When Sc (Fm-3m) is calculated with DFT-PBE, the K0 is 51 GPa. In the lab, Sc (P63/mmc) shows a bulk modulus of 56.6 GPa (CRC Handbook value).
When Ti3WSi8 (Amm2, No. 38) is calculated with DFT-PBE, the density of states within about 0.4 eV of the Fermi energy is 0.484 states/eV per atom.
When W3Ru8Al (R3m, No. 160) is calculated with DFT-PBEsol, the density of states within about 0.4 eV of the Fermi energy is 1.157 states/eV per atom.
When Ti8Al4CN3 (P2/m, No. 10) ((001) in-plane biaxial strain of +3%) is calculated with DFT-PBE, the largest N–ligand distance in the first coordination shell is 2.114 Å and the (001) out-of-plane strain is -1.823 %.
When Pb2BiTaO6 (R-3, No. 148) is calculated with mBJ, the electron band mass is 0.69 m_0.
We ran DFT (LDA) on CsCdAs3O6 (R3, No. 146) (remark: doubtful: it includes the strain energy of another functional's geometry) and found that its formation enthalpy is -1.42 eV per atom.
We ran DFT-r2SCAN on TaNbW2C4 (P2/m, No. 10) ((100) in-plane biaxial strain of +1%) and found that its lattice parameter a is 5.371 Å, its b-axis length is 3.159 Å, its c-axis length is 5.468 Å, its mass density is 13.12 g cm⁻³, its mean nearest-neighbor separation is 2.208 Å and its d_min(W–first shell) is 2.197 Å.
When SnSi4CGe4 (Cm, No. 8) (ε_biax = +1.6% in the (001) plane, all other strains zero) is calculated with DFT-PBEsol, the calculated band gap Eg is 0.00 eV.